DFT results

With PBEsol, we obtain for Al₄Pt₂V in R3̄m (+1% uniaxial strain along [1-100]) (remark: not the ground state; doubtful: the result may have an error that comes from the set-up or the analysis) a largest spin moment on one atom of 1.990 μB.

With BEEF-vdW, we obtain for Cu₂UP₂O₁₀ in C2/m a largest spin moment on one atom of 0.617 μB.

With HLE16, we obtain for MnLiPO₅ in P1̄ a largest spin moment on one atom of 3.275 μB.

With LDA (VWN), we obtain for PtEuGe₃ in I4mm a largest spin moment on one atom of 6.692 μB.

With r2SCAN, we obtain for DyBaO₆I in P312 (remark: doubtful: the cell isn't fully relaxed) a largest spin moment on one atom of 4.855 μB.

With HISS, we obtain for Fe₃SrBa₂O₉ in P3̄m1 a largest spin moment on one atom of 3.852 μB.

Calculations on FePO₄ (ferric orthophosphate) in C2 with HSE06 yield a largest spin moment on one atom of 4.198 μB. In the lab, FePO4 (Pnma) shows an ordered moment of 4.15 μB (for Fe, at 2 K, by neutron diffraction, on a powder).

With vdW-DF, we obtain for MnSeSN₃Cl₂ in P1̄ a largest spin moment on one atom of 2.198 μB.

With revM11, we obtain for TaCrMg₂N₄ in P2/m a largest spin moment on one atom of 2.921 μB.

Calculations on C₁₂H₁₆Cl₂CuN₄O₂ in P1̄ with r2SCAN+D3(BJ) yield a largest spin moment on one atom of 0.604 μB.

Calculations on RuMnCl₆ in C2/m with HSE06 yield a largest spin moment on one atom of 4.541 μB.

With LDA, we obtain for TiMnCl₆ in R3̄ a largest spin moment on one atom of 4.218 μB.

With HSE06+SOC, we obtain for Rb2MnCl6 in Fm-3m (spins parallel) a largest spin moment on one atom of 3.243 μB and a largest orbital moment on one atom, in size of 0.003 μB.

With HSE06, we obtain for Mg5CoNi2O8 in P4/mmm (remark: not the ground state) a largest spin moment on one atom of 2.728 μB.

With HSE06, we obtain for Ni₄BaO₈ in R3̄m a largest spin moment on one atom of 1.726 μB.

With r2SCAN+SOC, we obtain for Li2BaCrO4 in I-42m (spins parallel) a largest spin moment on one atom of 1.810 μB and a largest orbital moment on one atom, in size of 0.028 μB.

With mBEEF, we obtain for FeSrBaSbO₆ in F4̄3m a largest spin moment on one atom of 4.126 μB.

Calculations on Zr2FePd in P4/mmm (spins 120° spiral) with r2SCAN (remark: doubtful) yield a largest spin moment on one atom of 1.897 μB and an energy relative to the parallel start of 187.6 meV per Fe atom.

With OFR2, we obtain for CsErO2 in R-3m a largest spin moment on one atom of 2.866 μB.

With PBEsol, we obtain for Al₃CrCd₂O₈ in R3̄m (+3.38% shear strain between [11-20] and [0001]) a largest spin moment on one atom of 2.412 μB, an energy relative to the unstrained cell of 2.158 meV/atom and a shear stress of 1.909 GPa.

With LDA+U, we obtain for MnMg₃O₄ in Pmmm a largest spin moment on one atom of 4.547 μB.

Calculations on In₂MoNaF₆ in I4/mmm with LDA yield a largest spin moment on one atom of 2.356 μB.

With vdW-DF, we obtain for CuAs₂O₆ in P1̄ (-0.8% uniaxial strain along [010]) a largest spin moment on one atom of 0.558 μB.

Calculations on Pr2O2S in P-3m1 (+1.5% biaxial strain in the (11-20) plane) with MGGAC yield a largest spin moment on one atom of 1.856 μB.